Calculated properties

At the PBE level, a (11-20)-oriented Al2NP surface in P3m1, no. 156 (film 8.7 angstroms in thickness) shows an ionization potential of 5.07 eV.
At the HSE06 level, a 2D sheet of MoSeTe (remark: doubtful) shows an ionization potential of 5.11 eV.
According to PBE0@PBE, the (11-20) surface of Cd3ZnSe2Te2 in P3m1 (11.1 Å film) has an ionization potential of 6.23 eV.
According to PBEsol, a 2D sheet of PbPTe3 has an ionization potential of 5.08 eV.
Experiment gives TlI (Cmcm) an ionisation energy of 5.6 eV (p-type). At the LDA level, a 2D sheet of thallous iodide in Cmcm, no. 63 (2 layers thick) shows an ionization potential of 5.37 eV.
At the LAK level, a 2D sheet of ordered Sn0.5Ge0.5S2 shows an ionization potential of 6.93 eV.
At the PBE+D3(BJ) level, a 2D sheet of PtPI in P3m1, no. 156 (thickness 1 layer) (remark: doubtful) shows an ionization potential of 4.44 eV.
In experiments on BaS (cubic, Fm-3m), the ionisation energy is 4.9 eV (298 K, photoelectric threshold). At the WC level, a (110)-oriented rock-salt barium monosulfide surface (film 8.9 angstroms in thickness) shows an ionization potential of 3.86 eV.
According to r2SCAN, a (11-20)-oriented ordered GaP0.4As0.6 surface in R3m, no. 160 (film 4.0 angstroms in thickness) has an ionization potential of 5.62 eV.
At the HSE06@PBE level, the (100) surface of Zr2SnSiO8 in I-4m2 (3.4 Å film) shows an ionization potential of 7.86 eV.
Experiment gives AlN (P63mc) an ionisation energy of 9.5 eV (air-exposed epitaxial film, unchanged after sputter and anneal, synchrotron ARUPS). At the LDA level, the (10-10) surface of wurtzite AlN in P63mc (10.8 Å film) shows an ionization potential of 5.90 eV.
According to HSE06, a (100)-oriented CuNbO3 surface in C2/m, no. 12 (film 10.2 angstroms in thickness) has an ionization potential of 6.30 eV.
In the lab, BaTe (cubic, Fm-3m) shows an ionisation energy of 4.8 eV (298 K, photoelectric threshold). At the HSE06 level, the (110) surface of rock-salt BaTe in Fm-3m (19.7 Å film) shows an ionization potential of 4.41 eV.
According to SCAN, a (11-20)-oriented ordered In0.5Al0.5Sb surface in P3m1, no. 156 (film 6.7 angstroms in thickness) has an ionization potential of 5.14 eV.
At the LDA level, a 2D sheet of MnZnBr4 in P2/m, no. 10 (2 layers thick) shows an ionization potential of 6.01 eV.
According to LDA, the (11-20) surface of MgCdZn2O4 in P3m1 (6.5 Å film) has an ionization potential of 6.18 eV.
According to revTPSS, a (11-20)-oriented ScGaMgO4 surface in R3m, no. 160 (film 5.0 angstroms in thickness) has an ionization potential of 5.63 eV.
In the lab, SnSe (orthorhombic (GeS-type, Pnma)) shows an ionisation energy of 4.92 eV ((100) face, XPS secondary cut-off). According to rev-vdW-DF2, a sheet of α-SnSe in Pnma (1 layer) has an ionization potential of 4.49 eV.
According to r2SCAN, a (101)-oriented Sc2BiO4Br surface in P4/mmm, no. 123 (film 3.6 angstroms in thickness) has an ionization potential of 5.94 eV.
At the PBE0@PBE level, a slab model of the (10-10) surface of cadmium(II) telluride (film thickness ~12 Å) shows an ionization potential of 6.14 eV.
According to PBE, a (001)-oriented rutile germanium oxide surface in P42/mnm, no. 136 (film 7.3 angstroms in thickness) has an ionization potential of 7.07 eV.
At the PBEsol level, the (11-20) surface of Ga2AlAsSb2 in P3m1 (4.2 Å film) shows an ionization potential of 5.08 eV.
At the PBEsol level, Cd_Ga (site 4 of 4) in a sheet of ordered GaSe0.75S0.25 (1/16 substitution) (remark: doubtful) shows an ionization potential of 5.65 eV.
At the PBEsol level, the (100) surface of ScTaO4 in I-4m2 (5.9 Å film) shows an ionization potential of 6.36 eV.